First-principles data

At the r2SCAN level, CuIrRhSi [No. 216] shows a ΔEf of -0.47 eV/atom.
According to HSE06, AsGa4P3 [No. 215] has a calculated smallest valence-to-conduction band gap at the same k-point of 1.953 eV.
According to r2SCAN, pentacopper silicide [No. 189] ([11-20] axis strained uniaxially by -1%) has a lattice parameter a of 4.404 angstrom, a unit-cell parameter c of 4.135 angstrom, a volumetric mass density of 8.335 g/cm^3, a ⟨dNN⟩ of 2.497 angstrom, a shortest Cu–X distance (X in the first shell) of 2.477 angstrom and a d_max from Cu to its first coordination shell of 2.577 angstrom. Experimentally, unstrained Cu5Si (cubic, P4332) has a density of 7.9 g/cm³.
According to TASK, KNbO3 [P4mm] has a calculated smallest valence-to-conduction band gap at the same k-point of 3.326 eV.
According to TASK, tungsten digermanide [No. 180] has an electronic density of states near the Fermi level (within about 0.2 eV) of 0.187 states/eV per atom.
According to AM05, CdGe2PdY [No. 22] has an electronic density of states near the Fermi level (within about 0.4 eV) of 0.254 states/eV per atom.
According to PBEsol, BaO8SSeSr [No. 156] has a direction-averaged optical dielectric constant of 2.602, a static refractive index n(0) averaged over directions of 1.613 and a double refraction (ne − no) of -0.030.
At the HSE06 level, Al2NbRh4Ti [No. 25] (keeping the TiNbCo4Al2 lattice) shows an electronic density of states near the Fermi level (within about 0.2 eV) of 0.395 states/eV per atom.
At the LDA level, InIrMgTi [No. 216] shows a second-order elastic constant C44 of 84.99 GPa, a VRH Poisson's ratio of 0.371, an aggregate compressional wave velocity VP of 4.688 km s⁻¹, an isotropic aggregate VS of 2.125 km s⁻¹ and a θD from the mean sound velocity of 283.9 K.
According to PBEsol+U, AuAlS2 [I-42d] has a harmonic mean of the directional hole effective masses of 0.437 mₑ and a largest normal-mode wavenumber at the simulation cell's Brillouin-zone center of 438.4 cm-1.
According to PET-OMat-S (machine-learned potential), AgCaLaS3 [No. 11] has a bulk modulus B of 54 GPa.
According to PBEsol, Al2AsSb [No. 122] has a θD from the mean sound velocity of 323.8 K.
At the HSE12s level, AuInNi2 [No. 123] shows a V/N of 14.3 Å³/atom.
According to r2SCAN+D3(BJ)+SOC, Au4CaMg3 [No. 123] (remark: doubtful: it includes the strain energy of another functional's geometry) has a ΔEf of -0.64 eV/atom.
At the PBEsol level, Al3AsP2 [No. 21] shows a lowest zone-center optical phonon frequency (negative if imaginary) of 100.0 cm-1, a direction-averaged optical dielectric constant of 8.710, an average lattice thermal conductivity at room temperature of 36.61 W/m·K, an average κL at room temperature (isotopically pure) of 36.61 W/m·K and a static refractive index n(0) averaged over directions of 2.951.
According to PBEsol, WIn2SbO8 [Cmmm] has an electronic density of states near the Fermi level (within about 0.4 eV) of 0.104 states/eV per atom, a shear modulus (VRH average) of 75.97 GPa, a VRH Young's modulus of 197.3 GPa, a VRH Poisson's ratio of 0.298, an aggregate compressional wave velocity VP of 5.984 km s⁻¹ and an isotropic aggregate VS of 3.208 km s⁻¹.
According to MACE-MPA-0 (machine-learned potential), Pt3Y2Zn [No. 166] has a bulk modulus B of 131 GPa.
According to PBEsol, Al4HfTa [No. 216] has an electronic density of states near the Fermi level (within about 0.2 eV) of 0.453 states/eV per atom, a shear modulus (VRH average) of 95.90 GPa, a VRH Young's modulus of 234.1 GPa, a second-order elastic constant C11 of 283.1 GPa, a second-order elastic constant C12 of 67.98 GPa and a second-order elastic constant C44 of 88.82 GPa.
According to r2SCAN, Au6CuZn2 [No. 2] (remark: doubtful: the cell and its end members may not have kept one structure) has a ΔH_mix relative to Au2Cu (C2/m) and Au2Zn (C2/m) of -8.486 meV per atom.
According to PBEsol, GeSiTi2 [No. 47] (remark: without LO-TO splitting) has a top zone-centre optical mode of 368 cm-1.
At the N12 level, BeCd3SeTe3 [R3m] shows a V/N of 30.2 Å³/atom.
According to PET-OMat-S (machine-learned potential), V4N3 [I4/mmm] (remark: without LO-TO splitting) has a top zone-centre optical mode of 652 cm-1.
At the HSEsol level, SiC [I212121] (at 5 GPa) shows a calculated bandgap of 0.00 eV. In the lab, SiC (4-layer polytype, P63mc) at ambient pressure shows a band gap of 3.27 eV (optical).
According to PBEsol, Bi2O7Te2 [No. 12] (+2% strain along the [100] axis, no transverse cell relaxation) has an E(ε) − E(0) of 2.990 meV per atom and a stress along the uniaxial loading direction (positive for tension) of 2.879 GPa.
According to r2SCANh, CuAgGeS2Te [Cm] has a calculated smallest valence-to-conduction band gap at the same k-point of 1.139 eV.
According to r2SCAN+D3(BJ), LiSO3F [C2/m] (+1.5% biaxial strain in the (001) plane) has a lowest zone-center optical phonon frequency (negative if imaginary) of 22.52 cm-1.
At the HSE06 level, In2N5Sc2Y [No. 160] shows a calculated smallest valence-to-conduction band gap at the same k-point of 2.805 eV.
According to r2SCAN, Ba4Si2SeS7 [P1] has a V/N of 27.8 Å³/atom.
According to rMS-RPBEl, MnP-type nickel germanide ((001) plane strained biaxially by -3%) has an electronic density of states near the Fermi level (within about 0.2 eV) of 0.360 states/eV per atom.
At the mBEEF level, SeSi2TeZr2 [No. 99] (remark: doubtful: it relaxed to a cell whose proportions differ from the given one's by over 8%) shows a ΔEf of -0.95 eV/atom.
At the r2SCAN+D3(BJ) level, Cl3Cs2ISn [No. 107] shows a calculated bandgap of 1.77 eV.
At the SevenNet-0 (machine-learned potential) level, BaNi2O7Ti2 [No. 139] (remark: not the ground state; without LO-TO splitting) shows a top zone-centre optical mode of 571 cm-1.